Li2 Nb1 O6 Sb1 [R3] | HSE06@PBE | theoretical smallest direct gap 4.907 eV
WMo2N3 [P-3m1] | DFT (r2SCAN) | density of states within about 0.4 eV of the Fermi level 0.434 states/eV per atom
Cu3 Ru1 [P-6m2] | DFT (PBEsol) | formation energy 0.18 eV per atom
Ga2 N1 P1 [P-4m2] | DFT (PBEsol) | elastic constant C44 84.29 GPa
Nb1 O5 Ta1 [Pmn2<sub>1</sub>] | SCAN | formation energy -3.02 eV per atom
ordered W<sub>0.5</sub>Mo<sub>0.5</sub>Te<sub>2</sub> [P-6m2], (0001) biaxial strain, ε = -1.5% | rev-vdW-DF2 | energy relative to the unstrained cell 5.617 meV/atom | mean in-plane stress, positive in tension -2.384 GPa
Ni1 P1 Sb1 [P2<sub>1</sub>3] | DFT (PBE) | largest spin moment on one atom 0.000 μB
Cd4Zn2S5Te [P3m1], at 1 GPa | Stillinger-Weber (force field) (remark: without LO-TO splitting) | highest zone-center phonon frequency 446 cm⁻¹
In4TeSeS2 [Pm], -2.25% biaxial strain in the (001) plane | DFT (PBEsol) (remark: doubtful: the gap is so narrow that the bands may be crossed or inverted) | theoretical smallest direct gap 1.194 eV
PdNi [R-3m] | BLYP | theoretical band gap 0.00 eV
simple cubic Si, at a pressure of 10 GPa | DFT-LDA | density of states within about 0.4 eV of the Fermi level 0.411 states/eV per atom
Co3 Fe1 [Pmmm], uniaxially strained by -1% along [010] | PET-OMat-S (machine-learned potential) | volume 11.1 Å³ per atom
NiAs [P63/mmc], started as wurtzite | DFT (r2SCAN) (remark: doubtful: it includes the strain energy of another functional's geometry) | formation energy -0.04 eV per atom [measured: formation enthalpy -72 kJ/mol (hexagonal, 298 K)]
O3 Sr1 Ti1 [Amm2], at a pressure of 1.5 GPa | DFT (PBE) | volume 12.1 Å³ per atom [measured: O3 Sr1 Ti1 (Pm-3m) at ambient pressure: volume 11.91 Å³/atom (diffraction)]
As2 Ga4 P1 Sb1 [Pmm2] | DFT (PBEsol) | volume 23.3 Å³ per atom
As1 In4 P1 Sb2 [Cm], (001) biaxial strain, ε = +3% | PBE+D3(BJ) | theoretical band gap 0.00 eV